Simulation summary

formula; space group; case; theory; remark; result; experimental value
TaWNi6; P-6m2, hexagonal; -; WC; doubtful: it includes the strain energy of another functional's geometry; enthalpy of formation -0.22 eV per atom; -
ZrTiSe2Te2; -; two-dimensional (2D) nanosheet, biaxial in-plane strain ε = +1.5%; GGA-PBE; doubtful; E_vac − EF 4.95 eV; -
LaYSb2; P4/mmm, tetragonal; -; LDA; -; K0 65 GPa; -
Cd4SSeTe2; Pm, monoclinic; at 1.5 gigapascals; GGA-PBE; -; "cell parameter a 6.214 Å; cell length b 4.422 Å; cell length c 8.871 Å; mass per unit volume 5.557 g cm⁻³; mean nearest-neighbour (NN) spacing 2.640 Å"; -
AgCrSe2 (silver chromium diselenide); R3m, rhombohedral; -; PET-OMat-S (machine-learned potential); -; lowest zone-center optical phonon frequency (negative if imaginary) 38.56 cm-1; -
cubic niobium carbide; -; -; RPBE; -; "DOS near EF (about ±0.2 eV) 0.376 states/eV per atom; average Fermi velocity 7.951 10⁵ m/s"; -
GeS (germanium monosulfide); -; two-dimensional (2D) nanosheet, fixed SnS cell; r²SCAN; doubtful: it relaxed to a cell whose proportions differ from the given one's by over 8%; CBM effective mass 0.31 m_0; -
wurtzite magnesium oxide; P6_3mc, hexagonal; at 1.5 gigapascals; SCAN; -; orientationally averaged effective hole mass (harmonic average) 0.907 m_0; -
NaHg3; Pm-3m; -; GGA-PBEsol; -; "DOS near EF (about ±0.2 eV) 0.317 states/eV per atom; shear modulus (VRH average) 8.92 GPa; polycrystalline Young's modulus (Hill) 24.36 GPa; stiffness matrix element C11 38.84 GPa; stiffness matrix element C12 25.97 GPa; stiffness matrix element C44 11.09 GPa"; -
RbTi2PCl6; P4/mmm, tetragonal; -; GGA-PBEsol; doubtful; "DOS near EF (about ±0.2 eV) 0.610 states/eV per atom; largest local magnetic moment (spin contribution) 1.108 Bohr magnetons"; -
TlPbI3 (thallium lead iodide); Cmcm, orthorhombic; +4.5% shear deformation between [001] and [100]; GGA-PBE; without LO-TO splitting; highest-frequency Γ mode without LO–TO splitting 98 cm-1; -
HfZr2SnSe8; I-4, tetragonal; -; LDA; doubtful: it includes the strain energy of another functional's geometry; enthalpy of formation -0.97 eV per atom; -
GaScO3; R3m, rhombohedral; -; GGA-PBEsol; doubtful: the cell is unstable against strain in DFT; "stiffness matrix element C11 247.0 GPa; stiffness matrix element C12 243.1 GPa; stiffness matrix element C13 73.28 GPa; stiffness matrix element C33 278.8 GPa; stiffness matrix element C44 54.10 GPa"; -
Ge5Si; Imm2, orthorhombic; (001) biaxial strain, ε = +0.75%; GFN1-xTB (tight binding); without LO-TO splitting; highest-frequency Γ mode without LO–TO splitting 307 cm-1; -
B2 ScRu; Pm-3m; -0.75% biaxial strain in the (001) plane; GGA-PBE; -; average volume per atom 16.4 A^3/atom; unstrained ScRu (Pm-3m): volume = 16.43 Å³/atom (diffraction)
TiCoSi; P-62m, hexagonal; (0001) in-plane biaxial strain of -4.5%, no out-of-plane cell relaxation; GGA-PBEsol; -; "mean nearest-neighbour (NN) spacing 2.313 Å; minimum distance from Co to its nearest neighbors 2.208 Å; distance from cobalt to the furthest atom in its first coordination sphere 2.857 Å"; -